{"compound": "Mg2CoCuN2", "space_group": "Pmmm", "method": "vdW-DF2", "net spin moment [Bohr magnetons per atom]": 0.00}
{"compound": "intermetallic CoAuAgSn2", "space_group": "P3m1", "system": "ferromagnetically ordered", "method": "PBEsol", "formation enthalpy [eV/atom]": 0.02}
{"compound": "Rb2AuCuSe2 (rubidium gold copper selenide)", "space_group": "C2/m", "method": "LDA", "volume [Å³ per atom]": 31.1}
{"compound": "C11H20N2S3", "space_group": "P1", "method": "HSE06+D3(BJ)", "theoretical smallest valence-to-conduction band gap at the same k-point [eV]": 3.483}
{"compound": "Cr2VNb2N5 (chromium vanadium niobium nitride)", "space_group": "P1", "system": "ordered, space group P1", "method": "r²SCAN", "remark": "doubtful", "theoretical density [g/cm³]": 6.968, "nearest-neighbor distance averaged over all atoms [Å]": 2.059, "a-axis lattice constant [Å]": 5.223, "lattice parameter b [Å]": 6.041, "unit-cell parameter c [Å]": 6.824}
{"compound": "C30H15IN9", "space_group": "P1", "system": "external pressure of 1 GPa", "method": "rVV10", "net spin moment [Bohr magnetons per atom]": 0.00}
{"compound": "WSe2 (tungsten diselenide)", "space_group": "P-6m2", "system": "+3% biaxial strain parallel to (0001)", "method": "TM", "harmonic mean of the directional hole effective masses [m0]": 0.813, "experiment": "WSe2 (monolayer, P63/mmc): hole mass 0.45 m_e (monolayer, temperature dependence of Shubnikov-de Haas oscillation amplitude)"}
{"compound": "Ag3CuSe2 (silver copper selenide)", "space_group": "Ibam", "method": "r²SCAN", "energy per atom referenced to the R32 structure [meV per atom]": 13.75}